## Sb₂PI in No. 156, pressurized to 1.5 GPa
r2SCAN+D3(BJ) results
density of states within about 0.4 eV of the Fermi level: 0.392 states/eV per atom

## In2Al3Sb5 in R3m
PBE results
electron effective mass: 0.03 electron masses

## Pd3Pt5 in I4/mmm
PET-OMat-S (machine-learned potential) results
volume: 15.4 Å³ per atom

## SbVC₂, freestanding sheet
r2SCAN results
remark: doubtful
ionization energy: 6.02 eV

## NiAs-type MnSe in P63/mmc
B3LYP results
computed smallest direct gap: 2.666 eV
largest spin moment on one atom: 4.344 μB
experiment: MnSe (F-43m): band gap 3.4 eV (film)

## TiIn₂MnO₆ in No. 187, in the CoIn₂TiO₆ lattice
LDA results
density of states within about 0.2 eV of the Fermi level: 0.330 states/eV per atom
spin polarisation near the Fermi level: -19.88 %
largest spin moment on one atom: 3.095 μB

## Sr2AlMnO5F in Pmmm
MACE-MPA-0 (machine-learned potential) results
remark: not the ground state; without LO-TO splitting
highest zone-center phonon: 546 cm⁻¹

## cotunnite-type BaH₂
PBEsol results
volume: 17.5 Å³ per atom
experiment: volume 18.54 Å³/atom (diffraction)

## ReMoS₄ in No. 6, ε_[100] = -0.5%, uniaxial
LDA results
density of states within about 0.2 eV of the Fermi level: 0.509 states/eV per atom

## hcp Nb
EAM (force field) results
remark: doubtful: it relaxed to a cell whose proportions differ from the given one's by over 8%
volume: 18.0 Å³ per atom
experiment: Nb (Im-3m): volume 17.98 Å³/atom (diffraction)

## ZnCo₃F₈ in No. 10
r2SCAN results
remark: doubtful: it includes the strain energy of another functional's geometry
formation energy: -2.31 eV per atom

## alpha-B₆O, ε_[11̄00] = +1.6%, uniaxial
r2SCAN+rVV10 results
energy relative to the unstrained cell: 3.222 meV/atom
uniaxial stress, positive in tension: 9.135 GPa

## CdSeMoO₆, freestanding sheet
rSCAN results
electron effective mass: 2.18 electron masses

## Pb₄C₃Ge in No. 156
rev-vdW-DF2 results
volume: 21.9 Å³ per atom

## ordered Cd₀.₅Hg₀.₅Se₀.₅Te₀.₅ in No. 156, ε_[0001] = -1%, uniaxial
PBE+D3(BJ) results
lowest optical phonon at the zone centre (negative if imaginary): 19.29 cm⁻¹

## PbAgPtMn in No. 111
SevenNet-0 (machine-learned potential) results
formation energy: 0.09 eV per atom

## Ir₂NbHfO₈ in No. 12
MACE-MPA-0 (machine-learned potential) results
volume: 11.9 Å³ per atom

## AgLaSb₂ in No. 129
PET-OMat-S (machine-learned potential) results
elastic constant C44: 32.85 GPa
Poisson's ratio (Hill average): 0.266
longitudinal speed of sound in a polycrystal: 3.655 km/s
transverse speed of sound in a polycrystal: 2.064 km/s
elastic Debye temperature: 228.3 K
experiment: Debye temperature 260 K (layered tetragonal Sb-square-net structure, single crystal, calorimetric, relaxation calorimetry)

## TiTa₃P₄ in No. 221
PBE results
density of states within about 0.2 eV of the Fermi level: 0.716 states/eV per atom

## NbSr₂ScO₆ in No. 123
PBEsol results
density: 5.170 g/cm³
mean distance to the nearest neighbour: 2.125 Å
lattice constant a: 4.027 Å
lattice constant c: 8.100 Å
mean distance from the Sr site to its 12 nearest neighbours: 2.863 Å

## Al₂SrSi₂ in No. 164, pressurized to 1 GPa
AM05 results
density of states within about 0.2 eV of the Fermi level: 0.148 states/eV per atom

## InGa3S4 in P3m1, on the lattice of InGa3Se4
HSE06@PBE results
computed band gap: 1.32 eV

## zinc-blende CdSe in F-43m, at 4 GPa
PBE results
volume: 27.5 Å³ per atom
experiment: CdSe (P63mc) at ambient pressure: volume 28.05 Å³/atom (diffraction)

## In₃Sc₂Y₃N₈ in No. 6
PBE results
remark: doubtful
hole mass (harmonic mean over directions): 3.057 m_e

## ordered Ta₀.₅Nb₀.₅N in No. 164, +2.25% [11̄00]/[0001] shear strain
MACE-MPA-0 (machine-learned potential) results
energy relative to the unstrained cell: 2.706 meV/atom
shear stress: 3.562 GPa

## Al2TaNbO8 in Cm
LDA results
hole mass (harmonic mean over directions): 2.822 m_e

## Ge5HfN8 in I-4
PBE0@PBE results
computed band gap: 3.48 eV

## ordered InP₀.₅Sb₀.₅ in No. 160, pressurized to 2 GPa
PET-OMat-S (machine-learned potential) results
volume: 30.1 Å³ per atom

## YScInN3 in Imm2
PBE results
remark: doubtful
hole mass (harmonic mean over directions): 0.617 m_e

## WMoS4, sheet, +1.5% biaxial strain in its plane
HSE06 results
computed smallest direct gap: 2.050 eV

## Rh2O3(II)-type In₂O₃
r2SCAN+rVV10 results
volume: 12.2 Å³ per atom
experiment: In2O3 (R-3c): volume 12.61 Å³/atom (diffraction)

## ordered Sc₀.₇₅In₀.₂₅N in No. 12
r2SCAN results
hole mass (harmonic mean over directions): 0.666 m_e